Computed values

[GW (G0W0 from PBE)] vacancy-ordered double perovskite Cs2TeCl6 (space group Fm-3m): computed band gap Eg = 4.22 eV [experiment: optical gap 2.51 eV (powder, optical absorption edge)]
[HSE03] Be3CdS3Se (space group R3m), (11-20) surface, 5.4 Å film: computed band gap Eg = 2.50 eV
[PBEsol] ZrVS4, sheet: computed band gap Eg = 0.00 eV
[HSE06@PBE] InAlO₃ (010) (space group #9), slab thickness = 6.1 Å: computed band gap Eg = 3.60 eV
[WC] zinc-blende CdS (space group F-43m): computed band gap Eg = 1.00 eV [experiment: band gap 2.42 eV (sphalerite, 298 K)]
[HSE06@PBE] Al₂O₃ (alumina) (space group #160), (112̄0) surface, slab thickness = 7.6 Å: computed band gap Eg = 4.97 eV [experiment: bulk Al2O3 (α (corundum), R-3c): band gap 9.0 eV (approximate value)]
[WC] L12 Cu₃Au (111) (space group #221), slab thickness = 11.0 Å: computed band gap Eg = 0.00 eV [experiment: bulk Cu3Au (Pm-3m): band gap 0 eV (a metal, no gap)]
[AM05] ZrNbN₂ (112̄0) (space group #187), slab thickness = 4.6 Å: computed band gap Eg = 0.00 eV